Formula & Space group & System & Theory & Remark & Result & measured \\
\hline
BaCuFS(100) surface & P4/nmm & slab thickness = 4.0 Å & DFT (r2SCAN) & - & calculated smallest direct gap 1.315 eV & bulk BaCuFS (P4/nmm): optical gap 3.2 eV (at about 300 K) \\
AlO3Y(010) surface & Pmc2_1 & slab thickness = 11.3 Å & HSEsol & - & calculated smallest direct gap 5.156 eV & - \\
InSbTe3 & Pnma & - & HSE06+D3(BJ) & - & calculated smallest direct gap 1.206 eV; hole mass (harmonic mean over directions) 0.408 m_e & - \\
Sr4PbSe5 & I4/m & (100) surface, 9.8 Å film & GW (G0W0 from PBEsol) & - & calculated smallest direct gap 3.083 eV & - \\
Be3O4Zn(100) surface & I-42m & slab thickness = 4.0 Å & HISS & doubtful: the cells may differ in a second way, such as a distortion that only some of them made, so their differences needn't come from the stated change & calculated smallest direct gap 3.007 eV & - \\
Ge3Sn(001) surface & Cmcm & 8.3-Å-thick slab passivated with hydrogen & HISS & - & calculated smallest direct gap 1.922 eV & - \\
HfPtS3Se & Pm & ultrathin sheet, 1L & GLLB-SC & - & calculated smallest direct gap 1.878 eV & - \\
AlCNSi(11-20) surface & P3m1 & slab thickness = 9.3 Å & WC & - & calculated smallest direct gap 2.416 eV & - \\
In5P2As2Sb & Cm & (010) surface, 4.3 Å film & PBEsol+D3 & - & calculated smallest direct gap 1.816 eV & - \\
FeAsSe & P21/c & (010) surface, 5.8 Å film & r2SCAN+rVV10 & - & calculated smallest direct gap 0.451 eV & bulk FeAsSe (arsenopyrite type, P21/c): band gap 0.6 eV (ceramic, thermal gap, from resistivity at 600-900 K, resistivity vs temperature) \\
LaTaO4 & I41/a & (001) surface, 11.5 Å film & N12-SX & - & calculated smallest direct gap 6.093 eV & - \\
Al3GaInSb5 & Cm & - & HSE03 & - & calculated smallest direct gap 1.262 eV & - \\
H2Sr2Te(100) surface & I4/mmm & slab thickness = 12.3 Å & hybrid DFT (HSE06) & - & calculated smallest direct gap 0.824 eV & - \\
GePb4Te5(110) surface & I4 & slab thickness = 14.2 Å & HISS & - & calculated smallest direct gap 1.709 eV & - \\
RbSb & P2_1/c & - & hybrid DFT (HSE06) & - & calculated smallest direct gap 1.193 eV & RbSb (P212121): band gap 0.88 eV \\
Ga2SeTe2(010) surface & Cc & slab thickness = 7.0 Å & hybrid DFT (HSE06) & - & calculated smallest direct gap 1.483 eV & bulk Ga2SeTe2 (defect zincblende, vacancies without long-range order, F-43m): band gap 1.27 eV (optical transmission and reflectance) \\